Simulation summary

formula  symmetry  system  method  remark  result  experiment
TiNbN2  P4/mmm, tetragonal  biaxially strained by +1.5% in the (001) plane  revTPSS  -  electronic DOS in a window of about ±0.2 eV centered on the Fermi energy 0.475 states/eV per atom; average vF 7.720 10⁵ m/s  -
Sb8Se6Te5S  -  freestanding sheet, both in-plane lattice constants changed by +3%  PBE+D3(BJ)  doubtful  VBM depth below vacuum 4.6 eV  -
Mo  I4/mmm, tetragonal  -  LDA  -  cell volume per atom 15 A^3/atom  Mo (Im-3m): volume 15.57 Å³/atom (diffraction)
Cu7Al  R-3m, rhombohedral  biaxially strained by -0.8% in the (11-20) plane  GFN1-xTB (tight binding)  -  E_strain 0.195 meV atom⁻¹; average in-plane stress (σxx + σyy)/2 (tensile > 0) -0.436 GPa  -
ordered Si0.25Ge0.75O2  Immm, orthorhombic  biaxially strained by -1.5% in the (001) plane  MACE-MPA-0 (machine-learned potential)  -  E_strain 8.821 meV atom⁻¹; average in-plane stress (σxx + σyy)/2 (tensile > 0) -10.49 GPa  -
Sb2Se2Te  -  freestanding sheet, both in-plane lattice constants changed by +3%  LDA  -  computed energy band gap 0.4 eV  -
Fe2Co3Ni3  P4mm, tetragonal  -  PET-OMat-S (machine-learned potential)  -  lowest Γ-point phonon frequency excluding acoustic modes (imaginary reported as negative) 148.6 1/cm  -
HgBe3S2Te2  P3m1, trigonal  -  PET-OMat-S (machine-learned potential)  -  compression modulus 59 GPa  -
ordered PtIn1.5Al0.5  Cmmm, orthorhombic  -  PBEsol  -  unit-cell parameter a 8.858 Å; b-axis length 12.54 Å; cell length c 4.426 Å; D_calc 10.29 g/cm3; average nearest-neighbor distance ⟨dNN⟩ 2.648 Å  -
Ta3Co3Ge2Si  P-6, hexagonal  -  SevenNet-0 (machine-learned potential)  -  compression modulus 184 GPa  -
CdF2  -  sheet  LDA  -  VBM depth below vacuum 8.8 eV  -
ZrGeSi4N8  Pm, monoclinic  biaxially strained by -1.2% in the (001) plane  GFN1-xTB (tight binding)  doubtful  average electron effective mass 3.45 m0  -
B2 MgAg  Pm-3m  -  LDA  -  electronic DOS in a window of about ±0.2 eV centered on the Fermi energy 0.269 states/eV per atom; average vF 13.02 10⁵ m/s; isotropically averaged Drude plasma energy 8.738 eV; ρ × λ (directional average) 8.860 10⁻¹⁶ Ω m²  -
ScGa2BN4  Pm, monoclinic  -  r2SCAN0  -  computed energy band gap 4.6 eV  -
ordered Hf0.5Zr0.5N  P4/nmm, tetragonal  -  PBE  -  electronic DOS in a window of about ±0.4 eV centered on the Fermi energy 0.300 states/eV per atom  -
fluorite-type SrCl2  Fm-3m, cubic  -  PBE  -  Poisson's ratio (Hill) 0.326; vL (polycrystal) 4.124 km s⁻¹; vt (polycrystal) 2.093 km s⁻¹; Debye temperature from elastic constants 227.2 K  Poisson's ratio 0.292, longitudinal speed of sound 4.152 km/s (fluorite, single crystal, 300 K, isotropic Hill average from single-crystal elastic constants, ultrasonic pulse), transverse speed of sound 2.178 km/s (fluorite, 300 K, Hill average from single-crystal constants, resonance), Debye temperature 236.7 K (fluorite, single crystal, 298 K, from elastic constants, isotropic Hill average from single-crystal elastic constants, Brillouin scattering)
CuInSe2  P-4m2  +2% biaxial strain in the (001) plane  HSE06  doubtful: the pseudopotential, basis or grid may have caused an error  computed energy band gap 0.0 eV  unstrained CuInSe2 (phase not stated): band gap 1.01 eV (300 K, slightly Cu-poor, about 23% Cu)
Zn3Se2S  Cmc2_1, orthorhombic  -  r2SCAN  -  cell volume per atom 22 A^3/atom  -
γ-Si3N4  Fd-3m, cubic  -  RPBE  -  cell volume per atom 9 A^3/atom  Si3N4 (P63/m): volume 10.39 Å³/atom (150 K, diffraction)
C1b MnPtSb  -  -  MACE-MPA-0 (machine-learned potential)  without LO-TO splitting  ω_max(Γ) 167 1/cm  -
Hf3W5N8  Pmm2, orthorhombic  -  PET-OMat-S (machine-learned potential)  without LO-TO splitting  ω_max(Γ) 643 1/cm  -
TlGaSTe  Fmmm, orthorhombic  under an applied pressure of 1 GPa  r2SCAN  -  cell volume per atom 26 A^3/atom  -
Li4SnO4  I4/m, tetragonal  -  PBEsol  -  average electron effective mass 0.57 m0  -
TaSbS5  I4mm, tetragonal  -  PBE  -  cell volume per atom 35 A^3/atom  -